(112̄0) MgCN₂ surface (space group R3̄m, No. 166), t_film = 6.5 Å by HSE06 → calculated energy band gap 4.8 eV
EuPtGe (space group P213), (001) surface, 12.9 Å film by HISS → calculated energy band gap 0.0 eV [lab value: bulk EuPtGe (P213): band gap 0 eV (metallic, no gap)]
Sb₄S₂SeTe₃ (space group Cm, No. 8) by HSE06+D3(BJ) → calculated energy band gap 0.9 eV
(001) Sc₂Ge surface (space group P4/nmm, No. 129), t_film = 14.8 Å by HSE06 → calculated energy band gap 0.0 eV